Calculated properties

We ran LDA on As2SSe2 [R-3m] and found that its mean atomic volume is 21 Å3/atom.

We ran mBEEF on PtAl4Ga [P4/mmm, No. 123] and found that its mean atomic volume is 18 Å3/atom.

When ordered AlP0.4Sb0.6 [R3m, No. 160] is calculated with PBEsol, the mean atomic volume is 25 Å3/atom.

When SnHg3S4 [P-43m, No. 215] is calculated with LDA, the mean atomic volume is 27 Å3/atom.

When ordered Cs0.5Rb0.5Br [P4/mmm, No. 123] is calculated with LDA, the mean atomic volume is 34 Å3/atom.

We ran WC on ZrV3C4 [Pm-3m, No. 221] and found that its mean atomic volume is 10 Å3/atom.

We ran PET-OMAD-S (machine-learned potential) on KBaSeBr [P4/mmm, No. 123] and found that its mean atomic volume is 35 Å3/atom.

We ran HSE06 on TiW2Co [Imm2, No. 44] and found that its mean atomic volume is 15 Å3/atom.

We ran rMS-RPBEl on NaZr2BiTe2 [R-3m, No. 166] (pressurized to 1.5 GPa) and found that its mean atomic volume is 28 Å3/atom.

When AcCuSeO6 [P312] is calculated with PBEsol, the mean atomic volume is 13 Å3/atom.

When Al7P5Sb2 [R3m, No. 160] is calculated with GFN1-xTB (tight binding), the mean atomic volume is 22 Å3/atom.

We ran rSCAN on Ti3Rh [Pm-3m, No. 221] and found that its mean atomic volume is 16 Å3/atom.

We ran rMS-RPBEl on BaIrNiAu [R3m, No. 160] and found that its mean atomic volume is 23 Å3/atom.

We ran SCAN+rVV10 on Mg2Cd2HgSeTe4 [Cm, No. 8] (under biaxial strain of -1% in the (010) plane) and found that its mean atomic volume is 32 Å3/atom.

We ran PET-OMat-S (machine-learned potential) on ordered TiIn0.5Al0.5 [P4/mmm, No. 123] and found that its mean atomic volume is 18 Å3/atom.

When Sn6S5Se [C2/m, No. 12] is calculated with PBEsol, the mean atomic volume is 24 Å3/atom.

We ran HSE06 on ZrBiSe [Immm, No. 71] and found that its mean atomic volume is 25 Å3/atom.

We ran PET-OMat-S (machine-learned potential) on B3As2Bi [P3m1] and found that its mean atomic volume is 16 Å3/atom.

We ran PBEsol on LiNaAg2I4 [I-42m] and found that its mean atomic volume is 35 Å3/atom.

We ran MACE-MPA-0 (machine-learned potential) on Zr2RuVN4 [P3m1, No. 156] and found that its mean atomic volume is 11 Å3/atom.

We ran SOGGA11 on ZrVSn [I4/mmm, No. 139] and found that its mean atomic volume is 21 Å3/atom.

When ordered Mg0.75Zn0.25Te [R-3m, No. 166] is calculated with r2SCAN+D3(BJ), the mean atomic volume is 25 Å3/atom.

When MgNi2Sb [Fm-3m] is calculated with TM, the mean atomic volume is 14 Å3/atom. When MgNi2Sb (Fm-3m) is measured, the volume is 13.84 Å³/atom (diffraction).

When CuNb2O6 [P-1, No. 2] is calculated with HSE06 (remark: not the ground state), the mean atomic volume is 12 Å3/atom. As measured, CuNb2O6 (Pbcn) has a volume of 11.26 Å³/atom (diffraction).

We ran SCAN on KAuSe2 [P4/mbm, No. 127] and found that its mean atomic volume is 27 Å3/atom. In experiments on it, the volume is 27.16 Å³/atom (diffraction).

We ran PBEsol on SrCuFeB2 [I-4m2, No. 119] and found that its mean atomic volume is 14 Å3/atom.

When WSnSe3Te [P3m1, No. 156] is calculated with rVV10, the mean atomic volume is 25 Å3/atom.

We ran HSE06 on cubic antiperovskite Ca3GeO [Pm-3m] (at 8 GPa) and found that its mean atomic volume is 19 Å3/atom. When Ca3GeO (Pm-3m) at ambient pressure is measured, the volume is 21.14 Å³/atom (diffraction).

When ordered Ga0.25Al0.75N [R3m, No. 160] (under biaxial strain of -2% in the (0001) plane) is calculated with BEEF-vdW, the mean atomic volume is 11 Å3/atom.

When K2NaH2F [Cm, No. 8] (under biaxial strain of +2.4% in the (001) plane) is calculated with PET-MAD-S 1.6 (machine-learned potential), the mean atomic volume is 19 Å3/atom.

When Ru2Rh3Al5 [P4/mmm, No. 123] is calculated with PBEsol, the mean atomic volume is 13 Å3/atom.

When K6OTe2 [Fm-3m, No. 225] is calculated with r2SCAN, the mean atomic volume is 34 Å3/atom.